Formula & Space group & Case & Functional & Remark & Highest optical phonon frequency at Γ [cm-1] & experiment \\
\hline
InBiO₂Se & I4mm, tetragonal & - & SevenNet-l3i5 (machine-learned potential) & without LO-TO splitting & 484 & - \\
Al₂GaAs₃ & P3m1, trigonal & - & GGA-PBEsol & without LO-TO splitting & 369 & - \\
Si₂GeSn & Pm, monoclinic & +3% (010) biaxial strain & GGA-PBE & without LO-TO splitting & 407 & - \\
Nb₄AsP₃ & C2, monoclinic & - & PET-OMat-S (machine-learned potential) & without LO-TO splitting & 380 & - \\
GeSb₂SeTe₃ & - & freestanding sheet, ε_biax = +2% in plane & GGA-PBEsol & without LO-TO splitting & 177 & - \\
Al₂LuYO₆ & Pmma, orthorhombic & - & SevenNet-0 (machine-learned potential) & without LO-TO splitting & 743 & - \\
Rh₃YC & Pm3̄m, cubic & +3% strain along the [111] axis, no transverse cell relaxation & LDA & without LO-TO splitting & 387 & - \\
FeSi & P213 & on the lattice of RuSi & PET-OMat-S (machine-learned potential) & without LO-TO splitting & 353 & unstrained FeSi (cubic, P213): highest zone-centre phonon = 466 cm⁻¹ (single crystal, 20 K, infrared reflectivity with Kramers-Kronig analysis) \\
GeSb₂S₄ & R3m, rhombohedral & P = 1.5 GPa & r2SCAN+rVV10 & without LO-TO splitting & 302 & - \\
hcp Cu & - & +1.6% (0001) biaxial strain, out-of-plane dimension fixed & SevenNet-0 (machine-learned potential) & without LO-TO splitting & 227 & - \\
MgP₂O₆ & P4₂/mnm, tetragonal & - & MACE-MPA-0 (machine-learned potential) & without LO-TO splitting & 969 & - \\
Co₂Sc₂N₃Cl₃ & P6̄m2, hexagonal & - & SevenNet-l3i5 (machine-learned potential) & not the ground state; without LO-TO splitting & 722 & - \\
NiGe & Pm3̄m, cubic & - & GGA-PBE & without LO-TO splitting & 135 & - \\
Pt₃HfSi₄ & Pm, monoclinic & - & PET-OMAD-S (machine-learned potential) & without LO-TO splitting & 386 & - \\
rock-salt LaSb & - & - & GGA-PBE & without LO-TO splitting & 117 & - \\
Ni₉PtFe₂ & P4/mmm, tetragonal & - & MACE-MPA-0 (machine-learned potential) & without LO-TO splitting & 257 & - \\
Mg₄CdO₅ & I4̄m2, tetragonal & -2.4% (001) biaxial strain & GGA-PBEsol & without LO-TO splitting & 664 & - \\
γ-CuI & F4̄3m, cubic & - & r²SCAN & without LO-TO splitting & 130 & highest zone-centre phonon = 133 cm⁻¹ (single crystal, 80 K, Raman) \\
In3GaSe3S & P3m1 & - & MACE-MPA-0+D3(BJ) (machine-learned potential) & without LO-TO splitting & 281 & - \\
B1 LiCl & - & - & GGA-PBEsol & without LO-TO splitting & 209 & LiCl (Fm-3m): highest zone-centre phonon = 201 cm⁻¹ (film, far-infrared transmission) \\
GaAlScN₃ & P3m1, trigonal & - & GGA-PBEsol & without LO-TO splitting & 701 & - \\
SnTiS₄ & I4̄, tetragonal & uniaxial [001] strain of -1.5% & LDA & without LO-TO splitting & 433 & - \\
LiNaSiH₆ & F4̄3m, cubic & uniaxial [111] strain of +0.5% & PET-OMAD-S (machine-learned potential) & without LO-TO splitting & 1861 & - \\
Sn₂PdCu₄Ag & R3m, rhombohedral & - & PET-OMat-S (machine-learned potential) & without LO-TO splitting & 170 & - \\
Sn & P6₃/mmc, hexagonal & - & PET-MAD-S 1.6 (machine-learned potential) & without LO-TO splitting & 183 & Sn (beta-Sn, body-centred tetragonal, I41/amd): highest zone-centre phonon = 125.1 cm⁻¹ (300 K, Raman scattering) \\
InScN₂ & R3̄m, rhombohedral & -3.6% (0001) biaxial strain, out-of-plane dimension fixed & PET-OMat-S (machine-learned potential) & without LO-TO splitting & 610 & - \\
ScGaNAs & P3m1, trigonal & - & PET-MAD-S 1.6 (machine-learned potential) & without LO-TO splitting & 527 & - \\
AlGaNP & P3m1, trigonal & - & LDA & without LO-TO splitting & 671 & - \\
Zn3SeTe2 & P-3m1 & - & MACE-MPA-0 (machine-learned potential) & without LO-TO splitting & 135 & - \\
NbSi₅C₆ & P3m1, trigonal & - & SevenNet-0 (machine-learned potential) & without LO-TO splitting & 843 & - \\
hexagonal WC & P6̄m2, hexagonal & strained +1.2% in shear between [11̄00] and [112̄0] & SevenNet-0 (machine-learned potential) & without LO-TO splitting & 468 & - \\
LuSi₂TaO₈ & I4̄m2, tetragonal & with the lattice vectors of LaSi₂TaO₈ & GGA-PBEsol & without LO-TO splitting & 957 & - \\